DFT results

## orthorhombic copper iron sulfide in Pna2₁
r²SCAN results
largest atomic moment: 3.35 μB
magnetisation: 0.00 T
lead of parallel spins over the best other order: -421 meV per magnetic atom
experiment: CuFeS2 (chalcopyrite, tetragonal, I-42d): ordered moment 3.57 μB (for Fe, 4.2 K, powder neutron diffraction)

## monoclinic NbV₂O₆ in P2₁
r²SCAN results
remark: the magnetic order is undecided
largest atomic moment: 1.25 μB
magnetisation: 0.37 T
size of the spin polarisation at Fermi level: 100 %
lead of parallel spins over the best other order: 0.0 meV per magnetic atom

## triclinic zirconium dibromide in P1̄
r2SCAN+rVV10 results
largest atomic moment: 0.22 μB
magnetisation: 0.00 T
lead of parallel spins over the best other order: -47 meV per magnetic atom

## monoclinic Sc₇W₃O₂₀ in P2/c
r2SCAN+U results
remark: the magnetic order is undecided
largest atomic moment: 0.45 μB
magnetisation: 0.03 T
lead of parallel spins over the best other order: 0.0 meV per magnetic atom

## tetragonal TiNb₃Al₈ in P4mm
r²SCAN results
largest atomic moment: 0.38 μB
magnetisation: 0.01 T
size of the spin polarisation at Fermi level: 13 %
lead of parallel spins over the best other order: 8 meV per magnetic atom

## MnAu6Al2 in C2/m
r²SCAN results
remark: the magnetic order is undecided
largest atomic moment: 4.19 μB
magnetisation: 0.00 T
size of the spin polarisation at Fermi level: 0.00 %
lead of parallel spins over the best other order: -1 meV per magnetic atom

## orthorhombic NaLa₁₀Ru₆Rh₄Si₈O in Amm2
r²SCAN results
largest atomic moment: 0.05 μB
magnetisation: 0.01 T
size of the spin polarisation at Fermi level: 4 %
lead of parallel spins over the best other order: 9 meV per magnetic atom

## hexagonal Mn₆Si₂B in P6̄2m
r²SCAN results
largest atomic moment: 3.05 μB
magnetisation: 1.92 T
size of the spin polarisation at Fermi level: 1 %
lead of parallel spins over the best other order: 32 meV per magnetic atom

## Ni10Ge3O16 in R-3m
r2SCAN+U results
remark: the magnetic order is undecided
largest atomic moment: 1.71 μB
magnetisation: 0.33 T
lead of parallel spins over the best other order: -59.3 meV per magnetic atom

## orthorhombic Ca₇Cu₈NiO₁₆ in Pmm2
HSE06 results
largest atomic moment: 1.71 μB
magnetisation: 0.06 T

## TiWFe4Al2 in R3m
r²SCAN results
largest atomic moment: 2.26 μB
magnetisation: 0.00 T
size of the spin polarisation at Fermi level: 0.00 %
lead of parallel spins over the best other order: -32 meV per magnetic atom

## cubic YScMg₁₄ in F4̄3m
r²SCAN results
remark: the magnetic order is undecided
largest atomic moment: 0.19 μB
magnetisation: 0.00 T
size of the spin polarisation at Fermi level: 4 %
lead of parallel spins over the best other order: 3 meV per magnetic atom

## Heusler Ru₂MnSb
r²SCAN results
largest atomic moment: 3.85 μB
magnetisation: 0.00 T
size of the spin polarisation at Fermi level: 0.00 %
lead of parallel spins over the best other order: -13 meV per magnetic atom
experiment: ordered moment 4.4 μB (for Mn, neutron diffraction)

## orthorhombic Cr₂VBO₆ in Pna2₁
r²SCAN results
largest atomic moment: 2.31 μB
magnetisation: 0.00 T
lead of parallel spins over the best other order: -38 meV per magnetic atom

## cubic Mn₇As₈ in Fm3̄m
r²SCAN results
largest atomic moment: 3.86 μB
magnetisation: 1.07 T
size of the spin polarisation at Fermi level: 60 %
lead of parallel spins over the best other order: 39 meV per magnetic atom

## hexagonal Ti₂Re₂AlC₃ in P6₃/mmc
r²SCAN results
remark: the magnetic order is undecided
largest atomic moment: 0.08 μB
magnetisation: 0.05 T
size of the spin polarisation at Fermi level: 3 %
lead of parallel spins over the best other order: 3 meV per magnetic atom